DFT results

Ti3MoAl2 [P4/mmm], under 8 GPa
functional: LAK
density of states within about 0.2 eV of the Fermi level: 0.596 states/eV per atom

Pt3Zn4 [R-3m]
functional: r²SCAN
elastic constant C33: 218.1 GPa
elastic constant C44: 22.34 GPa
Poisson's ratio (Hill average): 0.394
longitudinal speed of sound in a polycrystal: 3.945 km/s
transverse speed of sound in a polycrystal: 1.653 km/s
elastic Debye temperature: 224.0 K

In2Al4AsPSb4 [Cm]
functional: GGA-PBEsol
volume: 28.3 Å³/atom

GaB2As3 [Imm2]
functional: r²SCAN
computed band gap: 0.77 eV

Pt2HfGe2 [I4/mmm]
functional: r²SCAN
volume: 17.3 Å³/atom

1T-PdSe2, uniaxial strain ∥ [1-100]: +2%, transverse dimensions constant
functional: r²SCAN
density of states within about 0.2 eV of the Fermi level: 0.377 states/eV per atom
mean Fermi velocity: 4.840 10⁵ m/s
energy relative to the unstrained cell: 3.529 meV/atom
uniaxial stress, positive in tension: 2.751 GPa

AlB5N4P2 [P-6m2]
functional: r2SCAN+rVV10
remark: doubtful
hole mass (harmonic mean over directions): 0.463 m_e

AgCuAl2S4 [I-42m], under 15 GPa
functional: GGA-PBEsol
volume: 16.9 Å³/atom

Ga6AlAsSb6 [R3m], +1% biaxial strain in the (0001) plane
functional: GGA-PBEsol
computed band gap: 0.00 eV

HfS3 [Cmcm]
functional: DFT-LDA
computed smallest direct gap: 0.748 eV
measured: HfS3 (monoclinic ZrSe3-type, P21/m): smallest direct gap 2.3 eV (nanostructure, UV-vis-NIR absorption)

TiHfSn2S8 [P2/m], on the lattice of TiVSn2S8
functional: r2SCAN+D3(BJ)
density of states within about 0.4 eV of the Fermi level: 0.115 states/eV per atom

AuCdAlTe3 [Cm]
functional: PET-MAD-S 1.6 (machine-learned potential)
bulk modulus: 46 GPa

InS [Pnnm], uniaxial strain ∥ [001]: +1.5%, transverse dimensions constant
functional: r²SCAN
mean electron effective mass: 0.40 m_e
measured: unstrained InS (orthorhombic, Pnnm): electron mass 0.4 m_e

BaYCu2Ga2 [P-3m1], -1.2% uniaxial strain along [1-100]
functional: r²SCAN
volume: 22.7 Å³/atom

Mg4Sc2N [I4/mmm]
functional: r²SCAN
volume: 20.8 Å³/atom

RhPtAl2 [P4/mmm]
functional: vdW-DF2
volume: 15.0 Å³/atom

AgPbBi2Te4 [P2/m], under 2 GPa
functional: GGA-PBEsol
remark: doubtful
density of states within about 0.2 eV of the Fermi level: 0.445 states/eV per atom

In4AlP4Sb [Imm2]
functional: GGA-PBEsol
shear modulus (Hill average): 30.10 GPa
Young's modulus (Hill average): 78.09 GPa
Poisson's ratio (Hill average): 0.297
Vickers hardness (empirical estimate): 4.546 GPa
longitudinal speed of sound in a polycrystal: 4.712 km/s

Mg2CdO3 [P2/m]
functional: rSCAN
median energy of the optical transitions: 9.781 eV

Nb8Mn [I4/mmm]
functional: GFN1-xTB (tight binding)
volume: 18.1 Å³/atom

Mg2CdZnO4 [P3m1], +2.4% biaxial strain in the (0001) plane, other dimensions held
functional: HSE
computed smallest direct gap: 2.240 eV
hole mass (harmonic mean over directions): 1.179 m_e

SrGeF [R-3m], +4.5% shear strain between [1-100] and [11-20]
functional: HSE
computed smallest direct gap: 1.049 eV
energy relative to the unstrained cell: 4.966 meV/atom
shear stress: 1.678 GPa

CaFeNiSi2 [C2]
functional: SevenNet-0 (machine-learned potential)
formation energy: -0.59 eV/atom

CuAl2O4 spinel, +1% axial strain in the [111] direction
functional: r²SCAN
net magnetic moment: 0.14 μB/atom

Zr2NiAsP [P63/mmc]
functional: MACE-MPA-0 (machine-learned potential)
lowest optical phonon at the zone centre (negative if imaginary): 93.77 cm⁻¹

La2AuCdSi2 [P-6m2], fixed La2AuZnSi2 cell
functional: vdW-DF-cx
computed band gap: 0.00 eV

YCuS2 [C2/m]
functional: r²SCAN
volume: 20.5 Å³/atom
measured: YCuS2 (Pnma): volume 21.06 Å³/atom (diffraction)

Ca3Ta2O3S4 [P63]
functional: GGA-PBEsol
formation energy: -2.16 eV/atom

SrV10O15 [Cmce], +1% axial strain in the [010] direction
functional: r²SCAN
remark: doubtful
largest spin moment on one atom: 1.718 μB
uniaxial stress, positive in tension: 1.743 GPa

Au3VS3Te [R3m]
functional: GGA-PBEsol
elastic Debye temperature: 181.0 K

BaAl2O4 [P6322], -1.2% biaxial strain in the (0001) plane
functional: mBJ
computed smallest direct gap: 6.653 eV
measured: BaAl2O4 (P63): optical gap 6.5 eV (roughly, at 10 K, by ultraviolet excitation spectroscopy, on a powder)

KAgHgS2 [C2/m], (010)-plane biaxial strain: +1.5%
functional: HSE
computed smallest direct gap: 1.197 eV
energy relative to the unstrained cell: 0.924 meV/atom
mean in-plane stress, positive in tension: 0.419 GPa